Simulation summary

crystal; space group; case; functional; average volume per atom [Å^3/atom]; lab value
Ni; Fd-3m; -; DFT (PBE); 11.5; Ni (Fm-3m): volume 10.94 Å³/atom (293 K, diffraction)
CsLuScCAs; P42mc; -; PET-OMat-S (machine-learned potential); 31.3; -
TiSi2O6; C222; -1% biaxial strain in the (001) plane; DFT (PBEsol); 15.7; -
B3N2P; Imm2; +0.8% uniaxial strain along [100]; DFT-LDA; 7.5; -
Cs5Sr2Bi3; I4/mmm; -; PET-OMat-S (machine-learned potential); 53.1; -
TiSiO4; P21; -; rigid-ion Morse (force field); 20.0; -
Ta2CrN3; P-62m; at 6 GPa; LAK; 10.9; -
NiO; R-3m; -; LDA+U; 8.7; NiO (Fm-3m): volume 9.11 Å³/atom (diffraction)
ZnGe3O7; C2; -; MACE-MPA-0+D3(BJ) (machine-learned potential); 11.4; -
HfWTi2O8; C222; +2% biaxial strain in the (001) plane; DFT (PBEsol); 12.5; -
tetragonal Mo5Si3; -; -; DFT (PBE); 14.4; volume 14.17 Å³/atom (diffraction)
GaAlN2; R-3m; at 6 GPa; DFT-LDA; 8.5; -